Computed values

Task: estimate the DD-r²SCANH result for RbTlPdF$_{3}$Br in Pm (+1% (001) biaxial strain).
Answer: calculated band gap 4.5 eV

Task: estimate the MACE-MPA-0 (machine-learned potential) result for Cs2BaSn2Te4 in C2/m.
Answer: shear modulus (Hill average) 6.61 GPa, Young's modulus (Hill average) 16.86 GPa, Poisson's ratio (Hill average) 0.276, longitudinal speed of sound in a polycrystal 2.112 km/s, transverse speed of sound in a polycrystal 1.175 km/s and elastic Debye temperature 110.0 K

Task: estimate the PET-OMat-S (machine-learned potential) result for Pb3SnS2Te2 in P3m1 (at 6 GPa).
Answer: volume 27 Å³/atom

Q: What does r²SCAN+SOC give for BaLaAgS$_{3}$ in Cmcm ([001] axis strained uniaxially by -3%)?
A: The volume is 26 Å³/atom.

Task: estimate the HISS result for N in C2/c (at a pressure of 4 GPa).
Answer: calculated smallest direct gap 10.24 eV
As measured, N2 (Pa-3) has an optical gap of 8.5 eV (film, 6 K, VUV absorption).

Q: What does HISS give for BaMnSnSb in Cmcm?
A: The net moment is 1.2 μB/atom.

Task: estimate the HSE06 hybrid DFT result for NbRuRhCu in Pmmm (remark: without LO-TO splitting).
Answer: top optical phonon 238 cm-1

Task: estimate the HLE17 result for YZnPS in R$\bar{3}$m.
Answer: hole mass (harmonic mean over directions) 1.032 m_e